Compound  Symmetry  System  Theory  Remark  Result  experimental value
ZrNi₄In(100)  F4̄3m  -  RPBE  on (100), N next to Zr, H to Ni  final-state energy EFS for NH₃ dissociation (adjacent fragments, RPBE) -1.20 eV  -
K2ZnBr4  P21/m  (11-1) surface  r2SCAN+rVV10  -  γ_surf 0.22 J m⁻²  -
CaPtZn₂  Pnma  -  r2SCAN meta-GGA  -  cell volume per atom 19.0 Å³/atom  -
Ta16W11Os5  Im-3m  -  r2SCAN meta-GGA  -  theoretical energy band gap 0.00 eV  -
Li₃CuO₂  Ibam  neutral oxygen monovacancy, O-rich  r2SCAN meta-GGA  -  formation energy 5.30 eV  -
double perovskite Ba₂MgTeO₆  -  -  r2SCAN meta-GGA  -  cell volume per atom 13.5 Å³/atom  -
InNb₃O₉  P2₁/m  -  r2SCAN meta-GGA  -  mass density 5.70 g cm⁻³; decomposition energy ΔEd (compound minus competing phases) 63 meV atom⁻¹; cohesive energy (E_coh) 6.29 eV/atom  -
distorted infinite-layer CaFeO₂(110)  -  -  r2SCAN+U+rVV10  -  γ_surf 1.24 J m⁻²  -
K₂LiNbO₄(001)  P2₁/c  -  RPBE  relaxed again to a c axis 7% longer than its try's  hydrogen adsorption energy calculated with the RPBE functional 1.51 eV  -
magnesium metagermanate ilmenite  -  -  TASK  -  theoretical energy band gap 6.07 eV  MgGeO3 (Pbca): optical gap 5.68 eV (polycrystal, 295 K, diffuse reflectance)
ZrSeS  P2₁/m  -  HSE06 hybrid DFT  -  theoretical energy band gap 1.29 eV  ZrSeS (P-3m1): band gap 1.46 eV (single crystal, n-type, approximate)
Nb₂MnFe₃  P6₃/mmc  -  r2SCAN meta-GGA  -  enthalpy of formation -0.03 eV/atom  -